Simulation summary

r²SCAN run on CrMoCN (P3m1) finished: magnetic moment = 0.2 μB per atom
LDA run on Mo2V2S7Se (Pm) finished: magnetic moment = 0.0 μB per atom
GGA-PBEsol run on MnFePdNi5 (P4/mmm) finished: magnetic moment = 1.2 μB per atom
PBE+U run on Zn2FeO3F (R-3c) finished: magnetic moment = 0.0 μB per atom
PBE+U run on RbMnAs3O9 (P-6c2) finished: magnetic moment = 0.0 μB per atom
optB88-vdW run on MoAu7 (Fm-3m) (remark: doubtful: the run may have ended in a false, metastable or unconverged electronic or spin state) finished: magnetic moment = 0.0 μB per atom
GGA-PBE run on L12 Fe3Ni finished: magnetic moment = 2.1 μB per atom
GGA-PBE run on Ru3HgC (Pm-3m), uniaxially strained by -3% along [110] (remark: doubtful) finished: magnetic moment = 0.1 μB per atom
GGA-PBEsol run on MnAuNiIn (F-43m), shear strain of +2.25% between the [110] and [001] directions finished: magnetic moment = 1.0 μB per atom
GGA-PBE run on Co4N (Pm-3m) finished: magnetic moment = 1.3 μB per atom
WC run on L10 FePt finished: magnetic moment = 1.6 μB per atom; vs observed: net moment 1.7 μB/atom
BLYP run on VHI (P63/mmc) finished: magnetic moment = 1.0 μB per atom